Simulation summary

ordered Hf0.25Zr0.75Si2 [Amm2]
functional: PET-OMAD-S (machine-learned potential)
enthalpy of formation: -0.74 eV atom⁻¹

ordered Hf0.5Ti0.5Si0.5Ge0.5O4 [I-4m2]
functional: LDA
enthalpy of formation: -3.11 eV atom⁻¹

ordered Zr0.5Hf0.5O2 [I-4m2]
functional: r2SCAN
enthalpy of formation: -3.83 eV atom⁻¹

MnZnTe2 (manganese zinc telluride) [Cm]
functional: PBEsol
enthalpy of formation: -0.15 eV atom⁻¹

TiSSe [P-3m1]
functional: PBE+D3(BJ)
enthalpy of formation: -1.14 eV atom⁻¹

rutile germanium dioxide
functional: r2SCAN
enthalpy of formation: -1.86 eV atom⁻¹
experiment: formation enthalpy = -580.2 kJ/mol (crII, 298.15 K)

Heusler ZrCo2Sn [Fm-3m]
functional: MACE-MPA-0 (machine-learned potential)
enthalpy of formation: -0.37 eV atom⁻¹

potassium iodide (KI) [Pm-3m]
functional: r2SCAN
enthalpy of formation: -1.78 eV atom⁻¹
experiment: KI (Fm-3m): formation enthalpy = -1.7 eV/atom (298 K, thermochemical table)

MnFePtNi intermetallic [Pmmm]
functional: PBEsol
remark: doubtful: it includes the strain energy of another functional's geometry
enthalpy of formation: -0.08 eV atom⁻¹

ZrBr4 [P2/c]
functional: LDA
remark: doubtful: it includes the strain energy of another functional's geometry
enthalpy of formation: -1.72 eV atom⁻¹
experiment: ZrBr4 (cubic, Pa-3): formation enthalpy = -760.7 kJ/mol (298 K)

HfZr3N4 [P-3m1], P-3m1 order with 25% unlike pairs
functional: PW91
remark: doubtful: it includes the strain energy of another functional's geometry
enthalpy of formation: -1.76 eV atom⁻¹

ordered In0.75Ga0.125Al0.125N [P3m1]
functional: PBE+D4
remark: doubtful: it includes the strain energy of another functional's geometry
enthalpy of formation: -0.28 eV atom⁻¹